Computed values

LDA run on monoclinic VSn2NbTe8 (P2/m) finished: electronic density of states near the Fermi level (within about 0.4 eV) = 0.727 states/eV per atom, spin polarization near the Fermi level = 17.70 %, largest on-site spin moment = 1.435 μ_B
PBEsol run on orthorhombic monostrontium ruthenate, -1.2% biaxial strain in the (100) plane finished: computed energy band gap = 0.00 eV [measured: unstrained SrRuO3 (Pnma): band gap = 0 eV (a metal, no gap)]
PBEsol run on tetragonal PtNi4Cu5 (P4/mmm) finished: frequency of the lowest Γ-point optical mode (negative values denote imaginary frequencies) = 74.40 cm^-1
revPBE run on tetragonal Ti2Ga2SnGe (P4mm) finished: electronic density of states near the Fermi level (within about 0.2 eV) = 0.637 states/eV per atom
MACE-MPA-0 (machine-learned potential) run on hexagonal TaNb5P6 (P-6) finished: frequency of the lowest Γ-point optical mode (negative values denote imaginary frequencies) = -76.74 cm^-1
rigid-ion Morse (force field) run on tetragonal MgZnO2 (P4/mmm), +1% biaxial strain in the (001) plane finished: cell volume per atom = 9.4 Å³/atom
SevenNet-0 (machine-learned potential) run on hexagonal Co4GeBi (P-6m2) finished: frequency of the lowest Γ-point optical mode (negative values denote imaginary frequencies) = -96.42 cm^-1
PBEsol run on orthorhombic ZrMoSiGe (Pmmm) finished: cell volume per atom = 16.2 Å³/atom
HSE03 run on wurtzite magnesium telluride, -1% biaxial strain in the (11-20) plane finished: computed lowest direct bandgap = 3.078 eV [measured: unstrained MgTe (β, wurtzite, P63mc): band gap = 3.49 eV (direct)]
PBEsol run on tetragonal Mn2Pd3Ni3 (P4mm) finished: cell volume per atom = 12.6 Å³/atom
PBEsol run on monoclinic CoPd2NiGe4 (Pm), +2% biaxial strain in the (001) plane finished: electronic density of states near the Fermi level (within about 0.2 eV) = 0.343 states/eV per atom, E_strained − E_unstrained = 7.301 meV atom⁻¹, avg. in-plane stress (+ = tension) = 4.005 GPa
LDA run on orthorhombic trisodium antimonide (Na3Sb) (Pmm2) finished: cell volume per atom = 26.5 Å³/atom [measured: Na3Sb (P63/mmc): volume = 29.48 Å³/atom (diffraction)]
vdW-DF-cx run on orthorhombic Rb2Au2Ti2PN3 (Fmm2) finished: E_f = -0.57 eV per atom
PBE run on orthorhombic Ca2In2O5 (Ima2) (remark: doubtful) finished: directionally averaged hole effective mass (harmonic mean) = 0.917 m_e
GLLB-SC run on HfTi3O8 (Immm) finished: directionally averaged hole effective mass (harmonic mean) = 2.441 m_e
WC run on BiSbTe3, sheet, +1.5% biaxial strain in its plane finished: conduction band minimum below the vacuum level = 4.42 eV
WC run on Ge3Sn (P-4m2), +1% biaxial strain in the (100) plane finished: electronic density of states near the Fermi level (within about 0.2 eV) = 0.075 states/eV per atom
r2SCAN run on orthorhombic tantalum(V) oxide (Ta2O5) (Cmmm) finished: computed energy band gap = 2.63 eV [measured: Ta2O5 (phase not stated): band gap = 3.9 eV]
MACE-MPA-0 (machine-learned potential) run on cubic Mn3InC (Pm-3m) finished: E_f = -0.05 eV per atom
r²SCAN+D3(BJ) run on tetragonal Sn5CdO6 (P4mm), at 4 GPa finished: lattice constant a = 3.752 Å, unit-cell edge length c = 13.32 Å, density = 7.101 g/cm^3, mean nearest-neighbor separation = 2.179 Å, Cd-site bond length averaged over the 4 nearest neighbours = 2.211 Å
PW91 run on monoclinic FePt3B4 (Cm) finished: electronic density of states near the Fermi level (within about 0.2 eV) = 0.310 states/eV per atom, spin polarization near the Fermi level = 20.54 %, largest on-site spin moment = 0.393 μ_B
GFN1-xTB (tight binding) run on hcp copper finished: frequency of the lowest Γ-point optical mode (negative values denote imaginary frequencies) = 63.87 cm^-1
PBE run on hexagonal ScCrInC (P-6m2), on the lattice of ScNbInC finished: electronic density of states near the Fermi level (within about 0.2 eV) = 0.692 states/eV per atom, spin polarization near the Fermi level = 14.33 %, largest on-site spin moment = 1.947 μ_B
PBEsol run on trigonal ScGaN2 (P3m1) finished: cell volume per atom = 12.8 Å³/atom